Calculated properties

zinc-blende gallium mononitride, uniaxial strain ∥ [001]: +0.8% | Tersoff (force field) | average volume per atom 11.4 A^3/atom; vs experimental value: unstrained GaN (P63mc): volume = 11.52 Å³/atom (diffraction)
PbSnP2 in R3m, +3% biaxial strain in the (0001) plane | PBE+D3(BJ) | a-axis lattice constant 4.140 Å | length of lattice vector c 25.82 Å | density 5.042 g/cm3 | mean nearest-neighbour (NN) spacing 2.583 Å | minimum distance from P to its nearest neighbors 2.492 Å | distance from P to its farthest first-shell neighbor 2.733 Å
ScAl2Sb3 in P-6m2 | DFT (PBEsol) | lowest ω_opt(Γ) (< 0 if imaginary) 60.42 cm⁻¹
MgSiN2 (magnesium silicon nitride) in R3m, +3% biaxial strain parallel to (0001) | DFT-LDA | average volume per atom 11.1 A^3/atom
AlCu2InTe4 in I-4 | DFT-LDA | direction-averaged hole mass mh (harmonic mean) 0.139 m₀
B2Hg4MnO6 in Pnnm | PBE+U | average volume per atom 16.2 A^3/atom
NiSb2 in Pnnm | DFT (PBE) | a-axis lattice constant 5.221 Å | cell length b 6.369 Å | length of lattice vector c 3.896 Å | density 7.748 g/cm3 | mean nearest-neighbour (NN) spacing 2.557 Å | minimum distance from Ni to its nearest neighbors 2.557 Å; vs experimental value: a = 5.184, b = 6.318, c = 3.481 Å (diffraction, on the paper's own axes), density = 8.01 g/cm³ (marcasite, 298 K)
Na2TaNbO6 in R3, +3% biaxial strain in the (0001) plane | DFT (PBE) | strain energy 14.79 meV per atom | mean in-plane stress (negative in compression) 6.045 GPa
MoSSe, sheet | HSE06@PBE | theoretical Eg 2.25 eV
Pd in Fm-3m, at 4.5 GPa | PET-OMat-S (machine-learned potential) | average volume per atom 14.9 A^3/atom; vs experimental value: Pd (Fm-3m) at ambient pressure: volume = 14.75 Å³/atom (diffraction)
Al2As5Ga4P in Cm, -1.5% biaxial strain parallel to (100) | DFT (PBEsol) | a-axis lattice constant 20.78 Å | cell length b 3.927 Å | length of lattice vector c 6.790 Å | density 4.682 g/cm3 | mean nearest-neighbour (NN) spacing 2.404 Å | minimum distance from Al to its nearest neighbors 2.364 Å
CoFe2MnNi8 in Pmm2 | WC (remark: doubtful: it includes the strain energy of another functional's geometry) | E_form -0.07 eV/atom